DFT results

According to MACE-MPA-0 (machine-learned potential), HfTi3Si3Ge [Pm] has a V/N of 15.7 Å^3/atom.
According to r2SCAN meta-GGA, In5GaAs6 [Cm, #8] (ε_biax = +1.2% in the (001) plane) (remark: doubtful: the gap is so narrow that the bands may be crossed or inverted) has a theoretical minimum direct band gap of 0.084 eV.
According to GGA-PBEsol, LaBiAl2O6 [R32, #155] has a lowest q = 0 optical phonon frequency ν_opt (minus sign if imaginary) of -59.06 cm-1.
At the PBEsol+D3 level, ordered Mg0.5Cd0.5S [R3m, #160] shows a compression modulus of 62 GPa.
According to GGA-PBE, Ti2AgCu3Al2 [Pm, #6] has a magnetic moment per atom of 0.03 Bohr magnetons per atom.
At the PET-OMat-S (machine-learned potential) level, monoclinic ZrO2 (ε_biax = -0.75% in the (010) plane) shows a V/N of 11.9 Å^3/atom. As measured, unstrained ZrO2 (P21/c) has a volume of 11.73 Å³/atom (298 K, diffraction).
According to DFT-LDA, AlP [Pa-3, #205] has an electron band mass of 0.19 m_0.
At the PET-OMat-S (machine-learned potential) level, Ta5Ge3 [I4/mcm] (-0.75% biaxial strain in the (001) plane) shows a V/N of 16.7 Å^3/atom.
At the Stillinger-Weber (force field) level, ordered Hg0.5Zn0.5Te [P-4m2, #115] (+3% biaxial strain parallel to (110), zero out-of-plane strain) shows a lowest q = 0 optical phonon frequency ν_opt (minus sign if imaginary) of 67.36 cm-1.
At the optB88-vdW level, ordered Mg0.25Zn0.75Te [P3m1, #156] shows a m_h* (harmonic average over directions) of 0.233 m_0.
According to r2SCAN meta-GGA, PbGeSi2O8 [P3m1, #156] has a m_h* (harmonic average over directions) of 2.321 m_0.
According to non-SCC DFTB (tight binding), 3C-SiC [F-43m] has a total energy with respect to the P63mc structure (form 1) of -5.37 meV/atom.
According to GGA-PBE, GeBi2Se2Te2 [Pmm2, #25] has a V/N of 32.8 Å^3/atom.
According to HSE06 hybrid DFT, a sheet of ordered Hf0.5Zr0.5SeTe0.75S0.25 (+2% uniaxial strain along the shortest lattice vector, other dimensions fixed) (remark: doubtful: the step to a band edge, which was taken from another method's bands, may not hold here) has an ionization potential (IP) of 5.25 eV.
At the rigid-ion Morse (force field) level, Sc2GeSiO7 [Cm, #8] (ε_biax = +1.5% in the (001) plane) shows a V/N of 12.3 Å^3/atom.
At the GGA-PBEsol level, Fe2Co2Au3 [I4mm, #107] (remark: doubtful: it includes the strain energy of another functional's geometry) shows a ΔE_f of 0.15 eV per atom.